DFT results

La5OsS3Cl (R3m); r2SCAN meta-GGA; magnetic moment 0.00 μB per atom
NbRh (Pmma); r2SCAN meta-GGA; magnetic moment 0.04 μB per atom
corundum-type chromium(III) oxide; PBE+U; cell volume per atom 10.0 Å3/atom [measured: volume = 9.65 Å³/atom (diffraction)]
BaPb2TeO6 (R3); r2SCANh; theoretical lowest direct bandgap 3.94 eV; ρ 8.09 g/cm³; energy relative to competing phases 21 meV/atom
EuGa2 (P63/mmc); r2SCAN meta-GGA; magnetic moment 2.34 μB per atom
SnNb3S6 (R-3m); PET-OMat, harmonic (on a structure that the potential relaxed and DFT didn't); MLIP-predicted lowest ω_opt(Γ) (< 0 if imaginary) 10 cm-1; ω_max(Γ) (MLIP, no LO-TO splitting) 395 cm-1; MLIP-predicted frequency of the softest cell-doubling mode (negative for an unstable mode) 6 cm-1; most negative phonon frequency (MLIP, 0 if no imaginary modes) 0 cm-1; maximum phonon frequency (machine-learning potential) 396 cm-1; MLIP-predicted mean phonon wavenumber 219 cm-1
BaRhAsF (P4/nmm); r2SCAN meta-GGA (remark: the magnetic order is undecided); maximum local moment m_max 0.32 μ_B; net magnetization 0.05 T; unsigned degree of spin polarisation at EF 27 %; ferromagnetic stabilization energy relative to the lowest competing magnetic order 0.0 meV per magnetic atom
Ti2Os (I4/mmm); r2SCAN+rVV10; heat of formation -0.52 eV per atom
Mg4P2Te (R3m); HSE06 hybrid DFT; heat of formation -0.76 eV per atom
Ba2ScPuO6 (Fm-3m); r2SCAN meta-GGA (remark: the magnetic order is undecided); magnetic moment 0.30 μB per atom
Sr4Fe3HfO12 (R-3); r2SCAN+U; magnetic moment 0.60 μB per atom
LiMnScS3 (P6322); r2SCAN+rVV10; ρ 3.22 g/cm³; energy relative to competing phases 54 meV/atom; atomization energy per atom 4.76 eV per atom